DFT results

Crystal	Space group	Case	Theory	Result	lab value
C28H12F4N4O2S2	P-1	at 2 GPa	PET-MAD-S 1.6+D3(BJ) (machine-learned potential)	lowest optical-branch frequency at the BZ center (negative for an imaginary mode) 59.07 cm⁻¹	-
Zr2TeSe	Amm2	-	PET-OMat-S (machine-learned potential)	V/N 21.9 Å³ per atom	-
orthorhombic S₃Sb₂	-	-1.5% [001] uniaxial strain	rev-vdW-DF2	electron band mass 0.44 m0	-
SiTi₂	I4/mcm	lattice parameters set to Ti₂Ge values	PBEsol+DMFT	max. long-lived d moment (PM state) 0.117 μB; instantaneous d-shell moment (maximum over sites) 1.650 μB; ratio of the quasiparticle effective mass to the band mass 1.185	-
Cu₁₁Ir	P-62m	lattice parameters set to IrCo₁₁ values	r²SCAN	density of states N(E) averaged over approximately EF ± 0.4 eV 0.383 states/eV per atom	-
P4SeO7	P-1	-	MACE-MPA-0+D3(BJ) (machine-learned potential)	formation energy -1.71 eV per atom	-
Zr3Bi2Sb	Cmcm	-	HSEsol	V/N 23.7 Å³ per atom	-
Ga₂Se₂Te	I4₁md	-0.5% equibiaxial strain in (100)	MS-PBEl	V/N 30.0 Å³ per atom	unstrained Ga2Se2Te (I41md): volume = 28.26 Å³/atom (diffraction)